Calculated properties

PW91 gives a (10-10) thin film of niobium nitride (around 8 angstroms thick, outermost niobium swapped out for tantalum) a calculated band gap Eg of 0.00 eV. PBE0@PBE predicts that GeSiO4 (P2_1, monoclinic) has a calculated band gap Eg of 6.50 eV. HSE06 hybrid DFT predicts that a sheet of GeSSe (P3m1) (2 layers) has a calculated band gap Eg of 0.50 eV. HSE06@PBE predicts that GaAl2NP2 (100) (I-4m2, tetragonal) (film 7.3 angstroms in thickness) has a calculated band gap Eg of 1.66 eV. HSE06@PBE predicts that Li2CdSiO4 (Pmn2_1, orthorhombic) has a calculated band gap Eg of 4.60 eV. r2SCAN meta-GGA gives AlB2N3 (Cmc2_1, orthorhombic) a calculated band gap Eg of 5.51 eV. PBE+D3 predicts that a freestanding sheet of In2SeS (Pm, monoclinic) (2-layer stack) has a calculated band gap Eg of 1.22 eV. HSEsol predicts that hafnium silicon selenide (100) (P4/nmm, tetragonal) (film 5.4 angstroms in thickness) has a calculated band gap Eg of 0.00 eV. r2SCAN meta-GGA predicts that 3R-tungsten disulfide has a calculated band gap Eg of 1.02 eV. In experiments on it, the optical gap is 2.07 eV (3R). PBE+D3(BJ) predicts that Al3BP4 (010) (Cm, monoclinic) (film 7.4 angstroms in thickness) has a calculated band gap Eg of 1.62 eV. HSE06@PBE gives Al3P2As (Imm2, orthorhombic) a calculated band gap Eg of 2.18 eV. DFT (PBEsol) gives SnSiO4 (Pmmm, orthorhombic) a calculated band gap Eg of 1.71 eV. HSE06@PBE predicts that Ga3P2As (11-20) (P3m1, trigonal) (film 5.8 angstroms in thickness) has a calculated band gap Eg of 0.84 eV. DFT (PBE) predicts that Hf3Zr2 (C2/m) has a calculated band gap Eg of 0.00 eV. DFT (PBEsol) predicts that Li2MnO2 (0001) (P-3m1, trigonal) (film 5.2 angstroms in thickness) (remark: doubtful: the gap is so narrow that the bands may be crossed or inverted) has a calculated band gap Eg of 0.10 eV. PBE0 predicts that Al3GaP4 (P-43m, cubic) has a calculated band gap Eg of 3.04 eV. DFT (PBEsol) gives a (0001) thin film of Pt2Ga3 (around 10 angstroms thick, outermost gallium swapped out for aluminum) a calculated band gap Eg of 0.00 eV. HSE06@PBE gives the (001) surface of SnGeO4 (P21/c) (9.9 Å film) a calculated band gap Eg of 2.02 eV. DFT (PBEsol) gives Ta2SiGe (Pmmm, orthorhombic) a calculated band gap Eg of 0.00 eV. HSE06 hybrid DFT predicts that ScCu3In2O6 (010) (C2/m, monoclinic) (film 14.8 angstroms in thickness) has a calculated band gap Eg of 1.73 eV. TPSS gives In2Al3As5 (C2) a calculated band gap Eg of 1.23 eV. DFT (PBE) gives HfNb2CN2 (001) (Immm, orthorhombic) (film 14.1 angstroms in thickness) a calculated band gap Eg of 0.00 eV. DFT (PBEsol) predicts that the (11-20) surface of Bi4Te2Se (R-3m) (11.0 Å film) has a calculated band gap Eg of 0.00 eV. r2SCAN meta-GGA predicts that C40 niobium disilicide (0001) (P6_222, hexagonal) (film 6.6 angstroms in thickness) has a calculated band gap Eg of 0.00 eV. Experimentally, bulk NbSi2 (P6222) has a band gap of 0 eV (a metal, no gap). DFT-LDA gives tantalum tetratelluride (100) (P4/mcc, tetragonal) (film 13.2 angstroms in thickness) a calculated band gap Eg of 0.00 eV. Experiment gives bulk TaTe4 (P4/mcc) a band gap of 0 eV (metallic, no gap). r2SCAN meta-GGA predicts that GeSiN2O (Cc, monoclinic) has a calculated band gap Eg of 4.25 eV. HSE06@PBE predicts that BaSrCl4 (P4/mmm, tetragonal) has a calculated band gap Eg of 6.48 eV. DFT (PBE) predicts that YLaSiGeO7 (P1, triclinic) has a calculated band gap Eg of 4.45 eV. DFT-LDA gives hexagonal close-packed yttrium (11-20) (film 10.8 angstroms in thickness) a calculated band gap Eg of 0.00 eV. Experiment gives bulk Y (α, P63/mmc) a band gap of 0 eV (a metal, no gap). r2SCAN meta-GGA gives InGaS3 (001) (C2/m, monoclinic) (film 14.0 angstroms in thickness) (remark: doubtful: the gap is so narrow that the bands may be crossed or inverted) a calculated band gap Eg of 0.14 eV. Experiment gives bulk InGaS3 (P61) a band gap of 2.73 eV (imaging spectroscopic ellipsometry). HSE03 predicts that PbZnSe2 (R3m, rhombohedral) has a calculated band gap Eg of 0.91 eV. r2SCAN+D3(BJ) predicts that rock-salt sodium hydride has a calculated band gap Eg of 4.46 eV.